Simulation summary

cubic CdPdLi2 in Fm-3m, No. 225 by PET-MAD-S 1.6 (machine-learned potential) (remark: without LO-TO splitting) -> highest optical phonon frequency at Γ 409 1/cm
monoclinic SnZnO3 in Cm, No. 8 by MACE-MPA-0 (machine-learned potential) (remark: without LO-TO splitting) -> highest optical phonon frequency at Γ 649 1/cm
hcp Sc in P6_3/mmc, No. 194 by PET-OMat-S (machine-learned potential) (remark: without LO-TO splitting) -> highest optical phonon frequency at Γ 226 1/cm [lab value: highest zone-centre phonon = 230.5 cm⁻¹ (inelastic neutron scattering)]
monoclinic Bi2ScLiO7 in C2, No. 5 by PBE (remark: without LO-TO splitting) -> highest optical phonon frequency at Γ 615 1/cm
cubic PdS2 in Pa-3, No. 205, on the lattice of PdSe2 by PET-MAD-S 1.6 (machine-learned potential) (remark: without LO-TO splitting) -> highest optical phonon frequency at Γ 435 1/cm [lab value: PdS2 (Pbca): highest zone-centre phonon = 482 cm⁻¹ (film, 10 nm, polarized Raman)]
cubic AgY in Pm-3m, No. 221 by PBEsol (remark: without LO-TO splitting) -> highest optical phonon frequency at Γ 124 1/cm
hexagonal AlGaIn2O6 in P-6m2, No. 187, -4.5% biaxial strain in the (0001) plane, other dimensions held by PBE (remark: without LO-TO splitting) -> highest optical phonon frequency at Γ 757 1/cm
TiCo2Pd in P4mm by EAM (force field) (remark: without LO-TO splitting) -> highest optical phonon frequency at Γ 285 1/cm